DFT results

Crystal & Space group & Case & Theory & Remark & Result & experimental value \\
\hline
Cd$_2$Hg$_2$ZnSe$_5$ & Imm2 & - & DFT-LDA & - & softest optical mode frequency at q = 0 (negative if unstable) 10.35 cm-1 & - \\
GaScO$_3$ & R3c & - & AM05 & - & m$_h$* (harmonic average over directions) 1.886 m₀ & - \\
Mg$_3$Zn$_5$O$_8$ & P3m1 & +2% (11$\bar{2}$0) biaxial strain, out-of-plane dimension fixed & PBE+D3(BJ) & - & m$_h$* (harmonic average over directions) 0.828 m₀ & - \\
HAuO$_2$ & Pnnm & at a pressure of 10 GPa & revPBE+D3(BJ) & - & average DOS within approximately ±0.2 eV of the Fermi level 0.389 states/eV per atom & - \\
Ga$_2$CO & P3m1 & under uniaxial strain of -1.5% in the [11$\bar{2}$0] direction & GGA-PBEsol & - & average DOS within approximately ±0.2 eV of the Fermi level 0.121 states/eV per atom; ΔE vs. the undeformed cell 1.520 meV/atom; uniaxial stress (tension positive) -2.675 GPa & - \\
YSc$_2$N$_3$ & C2/m & +1.5% equibiaxial strain in (001) & PBE0 & - & theoretical bandgap 1.57 eV & - \\
TaMoS$_4$ & - & 2D slab, +4.5% in-plane biaxial strain & r2SCAN meta-GGA & - & theoretical bandgap 0.00 eV & - \\
GeSi$_3$ & P3m1 & +1.5% equibiaxial strain in (0001) & GW (G₀W₀@PBE) & - & theoretical bandgap 0.84 eV & - \\
NaNO$_2$ & Imm2 & -2.4% equibiaxial strain in (100) & PBE+D4 & - & mean atomic volume 13.3 Å³ per atom & unstrained NaNO2 (Imm2): volume = 13.92 Å³/atom (diffraction) \\
Fe2CoNi & Fm-3m & at 6 GPa & GGA-PBEsol & - & magnetization M 1.96 Bohr magnetons per atom & - \\
InSn3 & Fm-3m & +0.8% uniaxial strain along [111] & r2SCAN meta-GGA & - & lattice parameter a 7.582 Å; mass density 7.177 g/cm^3; nearest-neighbor distance averaged over all atoms 3.273 Å; shortest Sn–neighbor distance in the first coordination shell 3.271 Å; d$_{max}$ from Sn to its first coordination shell 3.319 Å; avg. transverse strain ε$_T$ -0.418 % & - \\
SrZrO2Se & P4/mmm & - & MACE-MPA-0 (machine-learned potential) & - & mean atomic volume 19.5 Å³ per atom & - \\
Mg3Cd & P63/mmc & - & PET-MAD-S 1.6 (machine-learned potential) & - & mean atomic volume 21.4 Å³ per atom & - \\
PbB$_2$GeO$_6$ & R$\bar{3}$ & - & HSE06@PBE & - & theoretical lowest direct bandgap 5.647 eV & - \\
Al$_2$AsBi & P$\bar{4}$m2 & - & GGA-PBE & doubtful: the gap is so narrow that the bands may be crossed or inverted & theoretical bandgap 0.02 eV & - \\
InGaAl2S5O & P1 & -1.5% biaxial strain in the (001) plane & GGA-PBEsol & - & d$_{max}$ from In to its first coordination shell 2.610 Å; ε$_⊥$ (normal to the (001) plane) 0.977 % & - \\
rhodochrosite (manganous carbonate) & - & biaxially strained by -1% in the (10-10) plane & LDA+U & - & theoretical bandgap 3.43 eV & - \\
TlAlPAs & Pmm2 & - & r2SCAN meta-GGA & - & softest optical mode frequency at q = 0 (negative if unstable) 63.72 cm-1 & - \\
Ta4Nb3C7 & R-3m & +1.5% biaxial strain in the (0001) plane & GGA-PBEsol & - & theoretical bandgap 0.00 eV & - \\
tausonite (SrTiO$_3$) & - & +0.8% equibiaxial strain in (001) & HSE06 hybrid DFT & - & theoretical lowest direct bandgap 3.593 eV & unstrained SrTiO3 (cubic perovskite, Pm-3m): smallest direct gap = 3.75 eV \\
Li$_6$SbBi & R$\bar{3}$m & -0.5% equibiaxial strain in (0001) & SCAN & - & electron band mass 0.34 m₀ & - \\
Hf$_6$CN$_5$ & P$\bar{3}$m1 & under uniaxial strain of -1% in the [1$\bar{1}$00] direction & DFT-LDA & - & average DOS within approximately ±0.4 eV of the Fermi level 0.275 states/eV per atom & - \\
In2AlAs2Sb & P3m1 & at 2 GPa & GGA-PBE & - & mean atomic volume 28.8 Å³ per atom & - \\
3R-WS2 & R3m & -3.6% biaxial strain in the (0001) plane & HSE06@PBE & - & theoretical bandgap 1.47 eV & unstrained WS2 (3R, R3m): optical gap = 2.07 eV \\
Ge$_2$As$_2$Te$_5$ & P$\bar{3}$m1 & +2.4% (0001) biaxial strain, out-of-plane dimension fixed & rVV10 & doubtful: the gap is so narrow that the bands may be inverted & m$_h$* (harmonic average over directions) 0.191 m₀ & - \\
TaNbO5 & Pmc21 & -1.2% biaxial strain in the (010) plane & PET-MAD-S 1.6 (machine-learned potential) & - & mean atomic volume 17.6 Å³ per atom & - \\
InAl$_3$N$_4$ & Cm & uniaxial strain ∥ [010]: +3%, transverse dimensions constant & r2SCAN meta-GGA & - & nearest-neighbor distance averaged over all atoms 1.932 Å; shortest N–neighbor distance in the first coordination shell 1.866 Å; d$_{max}$ from N to its first coordination shell 2.139 Å & - \\
BaCaZr$_2$O$_6$ & I$\bar{4}$2m & - & DFT-LDA & - & theoretical lowest direct bandgap 3.712 eV & - \\
Zr$_6$FeTe$_2$ & P$\bar{6}$2m & sheared by +2.25% between the [0001] and [11$\bar{2}$0] axes & DFT-LDA & - & average DOS within approximately ±0.2 eV of the Fermi level 0.900 states/eV per atom & - \\
GeTe & - & sheet & optB88-vdW & without LO-TO splitting & maximum zone-center phonon frequency (no LO-TO splitting) 182 cm-1 & - \\
ZrWTi$_2$C$_4$ & R$\bar{3}$m & +3% equibiaxial strain in (0001) & GGA-PBEsol & - & mean atomic volume 11.1 Å³ per atom & - \\
Ba2ZrTiO6 & P4/mmm & +3% uniaxial strain along [001] & WC & - & theoretical bandgap 1.77 eV & unstrained Ba2ZrTiO6 (alloy, Pm-3m): band gap = 3.3 eV (diffuse reflectance) \\